Simulation summary

CaAgF4 (I4/mcm) / DFT (r2SCAN) / atomic volume: 13.7 Å3/atom
Cd2Hg3S5 (R3m), -1.2% uniaxial strain along [1-100] / Stillinger-Weber (force field) / atomic volume: 24.9 Å3/atom
hexagonal close-packed rubidium / PET-OMat-S (machine-learned potential) / atomic volume: 91.2 Å3/atom [observed: Rb (Im-3m): volume 88.14 Å³/atom (77 K, diffraction)]
In6TaVO8 (Pmm2), -0.8% biaxial strain in the (001) plane / hybrid DFT (HSE06) / atomic volume: 19.8 Å3/atom
ZnO (P3m1), -2.4% uniaxial strain along [11-20] / rigid-ion Morse (force field) / atomic volume: 11.6 Å3/atom [observed: unstrained ZnO (P63mc): volume 11.90 Å³/atom (298 K, diffraction)]
Hf3Fe (Pm-3n) / DFT (PBEsol) (remark: not the ground state) / atomic volume: 18.2 Å3/atom
Ti2Si2MoC5 (P3m1), P3m1 order with 12% unlike pairs / PET-MAD-S 1.6 (machine-learned potential) / atomic volume: 11.9 Å3/atom
RhCo2 (Fd-3m) / MACE-MPA-0 (machine-learned potential) / atomic volume: 12.2 Å3/atom
SiCl2F3At (Cmce), at 0.5 GPa / PET-MAD-S 1.6+D3(BJ) (machine-learned potential) / atomic volume: 21.8 Å3/atom
Hf2TaS2Se4 (P3m1) / rev-vdW-DF2 / atomic volume: 22.8 Å3/atom
BaSrYVO6 (I-4) / DFT (PBEsol) / atomic volume: 13.4 Å3/atom
Mn4Cu3Al (Immm), at 3 GPa / DFT (PBEsol) / atomic volume: 11.1 Å3/atom
InPS3 (Immm) / rSCAN / atomic volume: 24.7 Å3/atom
MgTl2HfTe4 (P42/mcm) / PET-OMAD-S (machine-learned potential) / atomic volume: 30.2 Å3/atom
WAu5Pd2 (Fmmm) / DFT (PBEsol) / atomic volume: 16.1 Å3/atom
Mo2In2C (P63/mmc), +2% biaxial strain in the (0001) plane / DFT (r2SCAN) / atomic volume: 17.1 Å3/atom